Crystal; Space group; lab value; Theory; Average volume per atom [Å^3/atom]
gamma''-NbNi3; -; volume = 12.14 Å³/atom (diffraction); MS-PBEl; 12.0
RhSn2; I4/mcm; volume = 19.25 Å³/atom (diffraction); HSE; 19.4